r²SCAN gives FeNiP2 in Pmc2_1, orthorhombic an enthalpy of formation of -0.41 eV/atom. HSE06 gives ferruccite (sodium borofluoride) a volume per atom of 12.3 Å3/atom. In experiments on NaBF4 (Cmcm), the volume is 12.11 Å³/atom (diffraction). a study of an altermagnet's splitting in HSE06 (with PBEsol's k-mesh correction) gives GeMnO4 in I4_1md, tetragonal (remark: from a coarse k-mesh) a mean AM spin splitting at the HSE06 level of 0.049 eV. PBE gives Y3FeO6 in Cmc21 an enthalpy of formation of -3.00 eV/atom. PBEsol with Hubbard-I f levels predicts that UFe2SiC in Cmcm has a calculated band gap in the Hubbard-I approximation (zero or set by a 4f level) of 0.0 eV. r²SCAN+rVV10 gives Ca3AsBr3 in Pm-3m a ρ_calc of 3.54 g cm⁻³, a decomposition energy ΔEd (compound minus competing phases) of -13 meV atom⁻¹ and a cohesive energy per atom of 4.07 eV/atom. the learned potential PET-OMATPES, at its own relaxed structure and not DFT's predicts that B2MnO4 in C222, orthorhombic has a V0 (MLIP-relaxed structure) of 8.12 Å3/atom, a MLFF-predicted E_form after MLFF relaxation of -2.228 eV/atom and a formation energy with respect to competing phases, with relaxations and energies from the same ML interatomic potential of 208 meV atom⁻¹. DD-RSH-CAM with spin-orbit coupling predicts that Ag2GeSe4Zn in I-4, tetragonal has a calculated E_gap of 1.61 eV. HSE06 gives LuCmO3 in Cm, monoclinic a calculated E_gap of 4.45 eV. r²SCAN+rVV10 gives Na(HF)2F·H2O in C2, monoclinic a volume per atom of 9.8 Å3/atom. HSE06 under pressure (with r²SCAN+rVV10's cells and pressures) gives AgCl2Rb in P4/nmm, tetragonal a volume deformation potential aV of the smallest direct HSE06 gap of -1.92 eV. r²SCAN+rVV10 predicts that Cs2S4SiZn in C2, monoclinic has an enthalpy of formation of -1.26 eV/atom. PBE predicts that B10Pb2U7 in P-3m1, trigonal has a highest magnetic moment on any atom of 1.83 μB, a saturation magnetisation μ_0M_s of 0.08 T, an abs(P(EF)) of 10 % and an energy change from FM to the most stable non-FM ordering of 0.0 meV per magnetic atom. r²SCAN+D4 gives Bi5La3O8Te4 in Cm, monoclinic a volume per atom of 20.8 Å3/atom. PBE predicts that RbTe in P-62m, hexagonal has a volume per atom of 49.1 Å3/atom. r²SCAN gives Be7C2Ni in I4/mmm, tetragonal a ρ_calc of 3.28 g cm⁻³, a decomposition energy ΔEd (compound minus competing phases) of 47 meV atom⁻¹, a cohesive energy per atom of 4.89 eV/atom and a D(EF) of 0.16 per eV per atom.